Compound & Symmetry & System & lab value & Theory & Remark & Calculated bandgap [eV] \\
\hline
Li4NbO4 & I4/m, #87 & - & - & revTPSS & - & 0.00 \\
AgAu2 & Cmcm, #63 & +1% isotropic strain within the (001) plane & - & vdW-DF2 & - & 0.00 \\
ordered CdS0.25Se0.25Te0.5 & P3m1, #156 & - & - & DFT-r2SCAN & - & 0.58 \\
lutetium niobate (LuNbO4) & P-4m2, #115 & - & - & mBJ & - & 2.12 \\
Ge2Si & Imm2 & at 2 GPa & - & GW (G₀W₀@PBEsol) & - & 0.90 \\
ordered WSe1.5Te0.5 & P3m1, #156 & - & - & HSE06@PBE & - & 1.14 \\
ordered In0.8Al0.2P0.4As0.6 & I-4m2, #119 & - & - & DFT-r2SCAN & - & 0.86 \\
YSc2InN4 & Pmm2, #25 & ε_biax = +2% in the (001) plane, all other strains zero & - & DFT-r2SCAN & - & 1.16 \\
NiCu5 & R-3m, #166 & with the lattice vectors of PtCu5 & - & rev-vdW-DF2 & - & 0.00 \\
ordered PbZr0.5Ti0.5O3 & Pmm2, #25 & +1.5% isotropic strain within the (001) plane & - & DFT-HSE06 & doubtful: the cells may differ in a second way, such as a distortion that only some of them made, so their differences needn't come from the stated change & 3.73 \\
indium oxyfluoride (InOF) & Fddd, #70 & shear strain of +6.75% between the [100] and [010] directions & - & vdW-DF-C09 & - & 1.10 \\
scandium aluminate (ScAlO3) & R3c, #161 & at 2.5 GPa & - & optB88-vdW & - & 4.77 \\
ordered SnPtS3.5Se0.5 & P3m1, #156 & -2.25% isotropic strain within the (0001) plane & - & DFT (LDA) & - & 0.39 \\
Sc5GaN6 & C2/m & +4.5% shear strain between [001] and [010] & - & vdW-DF2 & - & 0.39 \\
2H-silicon carbide & - & at 15 GPa & SiC (2H, P63mc) at ambient pressure: band gap = 3.3 eV (indirect) & DFT-HSE06 & - & 3.18 \\
silica (SiO2) & C2, #5 & - & SiO2 (phase not stated): band gap = 9.0 eV (300 K) & GLLB-SC & - & 10.29 \\
ordered HgS0.8Se0.2 & R3m, #160 & - & - & DFT-PBE & - & 0.00 \\
Ba2ZrPbO6 & Fm-3m, #225 & -3% isotropic strain within the (001) plane & - & HSE06@PBE & - & 4.07 \\
ordered Ba0.5Sr0.5ZrO3 & P4/mmm, #123 & - & - & PBE0@PBE & - & 5.77 \\
ZrSnSe4 & - & ultrathin sheet, strained +0.75% along both in-plane axes & - & DFT-HSE06 & - & 0.41 \\
SnPbO3 & Amm2, #38 & -3.6% isotropic strain within the (001) plane & unstrained SnPbO3 (Fd-3m): band gap = 2.8 eV (powder, UV-vis diffuse reflectance) & DFT-HSE06 & - & 3.26 \\
ordered Ga0.75Al0.25As0.75Sb0.25 & P3m1, #156 & -2.4% isotropic strain within the (10-10) plane & - & DFT-HSE06 & doubtful: the step to a band edge, which was taken from another method's bands, may not hold here & 0.00 \\
SnCaHf2O6 & Amm2, #38 & with the lattice vectors of SnSrHf2O6 & - & DFT-r2SCAN & - & 3.68 \\
HfWSi4 & P2/c, #13 & - & - & DFT-PBE & - & 0.00 \\
ordered Sn0.5Ge0.25Si0.25O2 & Cmmm, #65 & - & - & DFT-HSE06 & - & 2.85 \\
2H delafossite AuAlO2 & - & -1% isotropic strain within the (0001) plane & - & GLLB-SC & - & 1.20 \\
Ti2InN MAX phase & - & uniaxially strained by -1.5% along [0001] & unstrained Ti2InN (Cr2AlC type, P63/mmc): band gap = 0 eV (a metal, no gap) & DFT-r2SCAN & - & 0.00 \\
hafnium silicate (HfSiO4) & I-4m2, #119 & - & HfSiO4 (amorphous): band gap = 6.0 eV & GW (G₀W₀@PBE) & - & 6.07 \\
ordered Cd0.8Hg0.2S & Imm2, #44 & - & - & DFT-r2SCAN & - & 1.11 \\
Fe3Co2Ni & Cmmm & - & - & revPBE & - & 0.00 \\
ordered Cd0.5Zn0.5S0.5Se0.5 & P3m1, #156 & +2% isotropic strain within the (0001) plane & Cd0.5Zn0.5S0.5Se0.5 (wurtzite, P63mc): band gap = 2.43 eV (film, 300 K, optical transmission) & rSCAN & - & 1.53 \\
FePtNi6 & P4/mmm, #123 & +1% isotropic strain within the (110) plane & - & DFT (LDA) & - & 0.00 \\